DFT results

PBEsol gives La<sub>6</sub>MnZnN<sub>2</sub> (I4/mmm) (-1.2% biaxial strain in the (110) plane) (remark: without LO-TO splitting) a highest optical phonon frequency at Γ of 395 cm⁻¹.
r²SCAN gives Cs2AuInH6 (Cm) (remark: without LO-TO splitting) a highest optical phonon frequency at Γ of 2088 cm⁻¹.
N12 predicts that Ta<sub>2</sub>Pd (I4/mmm) (remark: without LO-TO splitting) has a highest optical phonon frequency at Γ of 164 cm⁻¹.
r²SCAN predicts that rock-salt indium monophosphide (Fm-3m) (+1% biaxial strain in the (110) plane) (remark: without LO-TO splitting) has a highest optical phonon frequency at Γ of 159 cm⁻¹. Experimentally, unstrained InP (zinc blende (B3), F-43m) has a highest zone-centre phonon of 306.9 cm⁻¹ (confocal micro-Raman).
r2SCAN+D3(BJ) gives KRbTl<sub>2</sub>O<sub>2</sub> (Cm) (-2.4% biaxial strain in the (010) plane) (remark: without LO-TO splitting) a highest optical phonon frequency at Γ of 384 cm⁻¹.
MACE-MPA-0 (machine-learned potential) gives WMoRhPt (Pmmm) (remark: without LO-TO splitting) a highest optical phonon frequency at Γ of 176 cm⁻¹.
SevenNet-l3i5+D3(BJ) (machine-learned potential) predicts that Cu₂GeS₃TeZn (Cm) (sheared by +1.5% between the [001] and [010] axes) (remark: without LO-TO splitting) has a highest optical phonon frequency at Γ of 338 cm⁻¹.
r²SCAN gives trimanganese silicide (P6<sub>3</sub>/mmc) (on the lattice of Mn3Ge) (remark: doubtful; without LO-TO splitting) a highest optical phonon frequency at Γ of 282 cm⁻¹.